Computed values

Ag2P2O7 in C2/m, +2.25% shear strain between [001] and [010] | r2SCAN (remark: doubtful: the gap is so narrow that the bands may be crossed or inverted) | calculated bandgap: 0.04 eV
F4 La3 Te4 Y1 in P2/m | LDA | calculated bandgap: 0.48 eV
Bi4 O4 Se3 in Amm2 | HSE06 | calculated bandgap: 1.25 eV
ordered Sr0.2Ca0.8S in C2/m | HSE12s | calculated bandgap: 3.46 eV
Ag2 Ba1 Hf1 S3 Se1 in P1 | rev-vdW-DF2 | calculated bandgap: 0.86 eV
Au1 In1 S2 in R-3m | r2SCAN | calculated bandgap: 1.25 eV
As1 Ga1 In1 N1 in Pmn2_1, (001) in-plane biaxial strain of -3%, no out-of-plane cell relaxation | HSE06 | calculated bandgap: 0.00 eV
ordered MgSe0.25Te0.75 in R3m, (0001) biaxial strain, ε = -1.6% | mBJ | calculated bandgap: 3.01 eV
Na2 O4 P1 Tl1 in I-42m | r2SCAN | calculated bandgap: 4.02 eV
In3Ga2Sb3Te3 in Pmm2 | HSE06 | calculated bandgap: 0.68 eV
MgZnSi2N4 in I-4 | LDA | calculated bandgap: 3.22 eV
Be2 Li1 Na1 Sb2 in P-3m1 | PBEsol | calculated bandgap: 0.84 eV
Be1 H1 Mg1 P1 in P3m1 | HLE17 | calculated bandgap: 0.60 eV
Cu1 Hg1 Na1 Se4 Sn1 in I-4, (110) biaxial strain, ε = -1.2% | HSE06 | calculated bandgap: 0.98 eV
Au3 In1 in P4/mmm | HSE06 | calculated bandgap: 0.00 eV
Mg1 Mn2 O3 in Immm, keeping the MgCu2O3 lattice | PBEsol+DMFT | calculated bandgap: 3.07 eV
HfMnRuRh in F-43m | HSE06 | calculated bandgap: 0.00 eV
Al1 Ga2 N3 in Imm2 | M06 | calculated bandgap: 4.44 eV; vs measured: Al1 Ga2 N3 (alloy, P63mc): band gap 4.09 eV (film, photoluminescence peak)
aluminum arsenide (AlAs) in P4_2/mnm | M11 | calculated bandgap: 6.12 eV; vs measured: AlAs (F-43m): band gap 2.17 eV (298 K)
Ag2ScBO4 in I-4, +1.2% shear strain between [100] and [001] | CAM-B3LYP | calculated bandgap: 5.55 eV
Ge5 Se6 in C2/m | HSE06 | calculated bandgap: 0.00 eV
Si3GeSn2 in I-4m2, +1% biaxial strain in the (001) plane | B3LYP | calculated bandgap: 1.07 eV
tetragonal silver indium sulfide, uniaxial [100] strain of -1% | HISS | calculated bandgap: 2.09 eV; vs measured: unstrained AgInS2 (chalcopyrite, I-42d): band gap 1.9 eV (298 K, low-temperature form)
As1 Ga2 In2 N3 in Pmm2, (010) biaxial strain, ε = +1.2% | r2SCAN-L | calculated bandgap: 0.00 eV
hexagonal diamond Si in P63/mmc | WC | calculated bandgap: 0.32 eV; vs measured: band gap 1.2 eV (4-layer polytype, optical transmission)
Zn2Si in Fm-3m, -1% biaxial strain in the (001) plane | HSE06 | calculated bandgap: 0.00 eV
C2 Si1 Ti1 in P-4m2 | r2SCANh | calculated bandgap: 1.50 eV
C1 Mg1 Y3 in Pm-3m, +3% axial strain along [110] at fixed cross-section | AM05 | calculated bandgap: 0.00 eV
Al1 Ga6 N8 Sc1 in P-42m | HISS+SOC | calculated bandgap: 4.48 eV
PbCd3S4 in Cm, +1% biaxial strain in the (100) plane | r2SCANh | calculated bandgap: 1.96 eV
Y2Co2In in Immm | HISS (remark: doubtful: the cell isn't fully relaxed) | calculated bandgap: 0.00 eV
Bi2 Cd1 Se2 Te2 in C2 | LDA (remark: doubtful: the gap is so narrow that the bands may be crossed or inverted) | calculated bandgap: 0.09 eV